Q: What does r²SCAN give for cubic Zr6Pt7Ga16 (Fm-3m)?
A: The atomic volume is 16.9 Å³/atom.

Task: estimate the B3LYP result for triclinic Ba15LaAcSn15O48 (P1).
Answer: atomic volume 14.8 Å³/atom

Task: estimate the r²SCAN result for rhombohedral magnesium sulfate (R-3c) (no spin).
Answer: atomic volume 12.1 Å³/atom
When MgSO4 (Pnma) is measured, the volume is 11.35 Å³/atom (293 K, diffraction).

Task: estimate the r2SCAN+rVV10 result for monoclinic Zr5TiO12 (Pc).
Answer: atomic volume 11.5 Å³/atom

Task: estimate the r2SCAN+rVV10 result for α-strontium metasilicate (C2/c).
Answer: atomic volume 14.7 Å³/atom
In the lab, it shows a volume of 14.87 Å³/atom (293 K, diffraction).

Task: estimate the r2SCAN+rVV10 result for IrSiTe (P21/c).
Answer: atomic volume 19.3 Å³/atom

Task: estimate the r²SCAN result for orthorhombic AgPd3S4 (Cmmm).
Answer: atomic volume 19.8 Å³/atom

Q: What does r²SCAN give for ferropseudobrookite (iron dititanate)?
A: The atomic volume is 11.4 Å³/atom.
Experimentally, FeTi2O5 (Cmcm) has a volume of 11.62 Å³/atom (diffraction).

Q: What does HSE06+D3 give for rhombohedral BiMg2SbAs2Br4 (R3m)?
A: The atomic volume is 27.4 Å³/atom.

Task: estimate the r²SCAN result for rhombohedral LaNiO3 (R-3).
Answer: atomic volume 11.5 Å³/atom
When LaNiO3 (R-3c) is measured, the volume is 11.25 Å³/atom (diffraction).

Task: estimate the r²SCAN result for Mo2GeSi3 (P4mm).
Answer: atomic volume 13.8 Å³/atom

Task: estimate the HSE06 result for LaBiIn2O6 (Pmn21).
Answer: atomic volume 13.8 Å³/atom

Q: What does r2SCAN+rVV10 give for Sr2CaGeI2 (C2/m)?
A: The atomic volume is 36.0 Å³/atom.

Task: estimate the r²SCAN result for tetragonal Nb5Si2S4 (I4/mcm).
Answer: atomic volume 19.9 Å³/atom

Task: estimate the r2SCAN+rVV10 result for Hf4PdCu (P4/mmm).
Answer: atomic volume 18.6 Å³/atom

Q: What does r²SCAN give for tetragonal indium phosphate (I4_1/amd)?
A: The atomic volume is 11.0 Å³/atom.
As measured, InPO4 (Cmcm) has a volume of 11.75 Å³/atom (diffraction).